Calculated properties

Q: What does HSE06 give for scandium monotelluride (ScTe) in No. 194 (biaxial ε∥ = +0.8%, (0001) plane) (remark: without LO-TO splitting)?
A: The ω_max(Γ) is 223 cm⁻¹.

Task: estimate the r²SCAN result for stishovite (silica) in No. 136.
Answer: V/N 7.8 Å^3/atom
When SiO2 (P42/mnm) is measured, the volume is 7.76 Å³/atom (diffraction).

Task: estimate the HSE06 result for LaAuMgSb2 in P3m1.
Answer: elastic tensor component C33 68.18 GPa, elastic tensor component C44 12.24 GPa, ν (Hill average) 0.312, longitudinal sound velocity vl (polycrystalline) 3.520 km s⁻¹, S-wave velocity of the polycrystalline material 1.840 km s⁻¹ and Debye temperature from elastic wave velocities 197.5 K

Q: What does vdW-DF give for CuAl2-type NiTa2?
A: The V/N is 16.1 Å^3/atom.
When it is measured, the volume is 15.55 Å³/atom (diffraction).

Task: estimate the r²SCAN+D4 result for Rb3SeO4H in P-43m (on the lattice of Cs3SeO4H).
Answer: calculated energy band gap 2.92 eV

Task: estimate the r²SCAN+rVV10 result for BiAuCu2Se4 in No. 121 (remark: doubtful: the cell and its end members may not have kept one structure).
Answer: excess enthalpy over a mechanical mixture of I-42m Cu3BiSe4 and I-42m Au3BiSe4 6.333 meV per atom

Task: estimate the LDA result for SnGeSSe in No. 160 (remark: doubtful).
Answer: reciprocal of the direction-averaged inverse hole effective mass 0.265 mₑ

Q: What does PBE0 give for ThCs2Br5I in No. 107 (-1.6% [100] uniaxial strain) (remark: without LO-TO splitting)?
A: The ω_max(Γ) is 188 cm⁻¹.

Q: What does GGA-PBEsol give for MoPAs in No. 36?
A: The K0 is 176 GPa.

Q: What does r²SCAN give for AlGa2In2As5 in No. 119 (biaxial ε∥ = -1.6%, (001) plane)?
A: The minimum optical phonon frequency ω_min at the Γ point (imaginary modes negative) is 48.31 cm⁻¹.

Task: estimate the GFN1-xTB (tight binding) result for Mo2WS5Te in No. 156 (remark: doubtful: it relaxed to a cell whose proportions differ from the given one's by over 8%).
Answer: calculated Eg (direct) 0.676 eV

Task: estimate the HSEsol result for Pb3CdS3Se in No. 47.
Answer: V/N 24.8 Å^3/atom

Task: estimate the HSE06 result for Cs3RbH4Se4 in P1.
Answer: enthalpy of formation -0.79 eV atom⁻¹

Task: estimate the HISS result for Pt4Cu in I4/m.
Answer: minimum optical phonon frequency ω_min at the Γ point (imaginary modes negative) 112.3 cm⁻¹

Q: What does r²SCAN+D3(BJ) give for Sn2TiSe6 in No. 12 (-2.4% [010] uniaxial strain)?
A: The cell length a is 14.02 Å, the lattice constant b is 3.647 Å, the c is 9.085 Å, the theoretical density is 5.632 g cm⁻³, the mean nearest-neighbor separation is 2.623 Å and the shortest center-to-vertex distance in the Se coordination polyhedron is 2.575 Å.

Q: What does PBEsol+SOC give for Cu4SnIn in No. 216 (in the InNbCu4 lattice)?
A: The D(E) averaged from about 0.2 eV below to about 0.2 eV above EF is 0.231 states/eV per atom.

Task: estimate the rev-vdW-DF2 result for Ti3Pt3Ge2Sn in No. 119 (remark: doubtful: it includes the strain energy of another functional's geometry).
Answer: enthalpy of formation -0.80 eV atom⁻¹

Q: What does GGA-PBEsol give for BiBaAsO6 in No. 149?
A: The effective mass of electrons is 0.47 mₑ.

Q: What does MS-PBEl give for CuLa in No. 194 (in the LaIr lattice)?
A: The D(E) averaged from about 0.2 eV below to about 0.2 eV above EF is 1.296 states/eV per atom.

Task: estimate the HSEsol result for Al3PtLa2 in No. 166 (at a pressure of 0.5 GPa).
Answer: minimum optical phonon frequency ω_min at the Γ point (imaginary modes negative) 85.67 cm⁻¹

Task: estimate the HSE06 result for Nb2Hf in No. 189.
Answer: calculated energy band gap 0.00 eV

Task: estimate the HSE06 result for MgZrRuAg in P4mm (on the lattice of MgZrRuRh).
Answer: calculated energy band gap 0.00 eV

Q: What does N12 give for Pd3Zr2Si in No. 166?
A: The V/N is 16.4 Å^3/atom.

Q: What does r²SCAN+D3(BJ) give for scandium(III) sulfide (Sc2S3) in No. 148 (at a pressure of 1 GPa)?
A: The calculated energy band gap is 1.73 eV.
Measurements on Sc2S3 (Fddd) at ambient pressure find a band gap of 2.8 eV.